Simulation summary

GAM gives Ag2TiN2 (silver titanium nitride) in P-3m1 a calculated energy gap of 0.00 eV. r2SCAN gives NaAlSnPbO6 in R3 a volume of 11.7 Å3/atom. rVV10 predicts that C10H8N2S in P-1 (P = 4.5 GPa) (remark: without LO-TO splitting) has a highest optical phonon frequency at Γ of 3192 cm⁻¹. r²SCAN+rVV10 gives YPd2Ge2 (yttrium palladium germanide) in P4/nmm a formation energy from the elements of -0.82 eV atom⁻¹. HSE06 predicts that ScAl2N3 (scandium aluminum nitride) in Amm2 has a calculated energy gap of 3.33 eV. r2SCAN gives Cr8Co intermetallic in I4/mmm (-2.4% [100] uniaxial strain) (remark: doubtful) a volume of 11.2 Å3/atom. When CoPt (P4/mmm) is measured, the volume is 13.34 Å³/atom (diffraction). SOGGA gives fct CoPt (FM configuration) a volume of 12.8 Å3/atom. SevenNet-l3i5 (machine-learned potential) gives Nb5In2Sn intermetallic in I4/mmm a volume of 19.1 Å3/atom. PBEsol predicts that Ni6Cu2Zn in Fmmm has a min. optical phonon freq. at Γ (imag. as negative) of 165.2 cm⁻¹. LDA gives BaYLiS3 (barium yttrium lithium sulfide) in P21/m (remark: doubtful: it includes the strain energy of another functional's geometry) a formation energy from the elements of -2.19 eV atom⁻¹. HSE06 gives La2CoSn intermetallic in Pnma a calculated energy gap of 0.00 eV. SG4 gives cobalt digermanide in C2/m (in the unit cell of RuGe2) a density of states N(E) averaged over approximately EF ± 0.2 eV of 0.575 states/eV per atom. HSEsol predicts that VSn4S10 (vanadium tin sulfide) in P-3m1 (in the unit cell of VSn4Se10) has a net magnetic moment μ of 0.07 μ_B/atom. HSE06 predicts that Fr2NiH4 in I4/mmm has an electron effective mass m* of 0.53 m0. PBEsol predicts that S1 Sc1 Se1 in P-1 (remark: doubtful: the gap is so narrow that the bands may be inverted) has an electron effective mass m* of 0.07 m0. PBEsol predicts that MnRu intermetallic in Imma (in the unit cell of VRu) has a density of states N(E) averaged over approximately EF ± 0.2 eV of 1.052 states/eV per atom, an avg. Fermi velocity vF of 3.266 10⁵ m/s, a DOS spin polarization near EF of 30.46 % and a largest atomic spin magnetic moment of 2.613 μ_B. r2SCAN gives Be1 Ge2 N4 Zn1 in Aem2 (remark: doubtful: two programs disagree under PBEsol) a formation energy from the elements of -0.50 eV atom⁻¹. HSE06 predicts that NbSn2 intermetallic in Fddd (in the unit cell of WSn2) has a density of states N(E) averaged over approximately EF ± 0.4 eV of 0.390 states/eV per atom. LDA predicts that C8H6N2O2S4 in P-1 (at 2 GPa) has a calculated energy gap of 0.90 eV. PBEsol+DMFT gives MnFe5Al6 intermetallic in P4/mmm ([110], [001] shear strain component = +3.38%) a maximum PM-phase persistent d-shell moment of 2.112 μ_B and a maximum instantaneous local moment of a d shell of 2.642 μ_B. HSE06 gives Mo2NiPt intermetallic in Pmm2 (P = 2 GPa) a density of states N(E) averaged over approximately EF ± 0.2 eV of 0.508 states/eV per atom and an avg. Fermi velocity vF of 5.018 10⁵ m/s. In experiments on unstrained CdS (wurtzite, P63mc), the band gap is 2.42 eV (at Γ). HSE06 gives wurtzite cadmium sulfide in P63mc ([0001], [11-20] shear strain component = +4.5%) a calculated energy gap of 2.13 eV. Experiment gives C1 Cl3 F3 Si1 (C2/m) at ambient pressure a volume of 21.24 Å³/atom (diffraction). SevenNet-l3i5+D3(BJ) (machine-learned potential) predicts that C1 Cl3 F3 Si1 in C2/m (P = 1 GPa) has a volume of 19.3 Å3/atom. r2SCAN predicts that Cu2 In2 Ni1 Rh1 Zr2 in P-4m2 has a volume of 16.3 Å3/atom. SevenNet-0 (machine-learned potential) predicts that MgSc3O in Cmmm has a min. optical phonon freq. at Γ (imag. as negative) of 64.78 cm⁻¹. HSE06 predicts that Co2Cu3Fe3 intermetallic in Pm has a calculated energy gap of 0.00 eV. r2SCAN predicts that RuAl2 intermetallic in Pnma has a volume of 13.8 Å3/atom. WC+SOC gives Ti3NbCu2 intermetallic in P4/mmm a density of states N(E) averaged over approximately EF ± 0.2 eV of 1.465 states/eV per atom. revPBE0+SOC gives C8 O4 S2 in Pca21 a calculated lowest direct band-gap energy E_dir of 3.054 eV. rSCAN predicts that Hf5TiRh4 intermetallic in P4/mmm has a density of states N(E) averaged over approximately EF ± 0.2 eV of 0.768 states/eV per atom. HSE06 gives Nb1 O8 P2 Rb1 in C2/m a calculated energy gap of 4.31 eV. Experiment gives Mg3As2 (cubic, Ia-3) a band gap of 2.6 eV. DD-RSH-CAM predicts that magnesium arsenide in C2/m has a calculated lowest direct band-gap energy E_dir of 1.649 eV.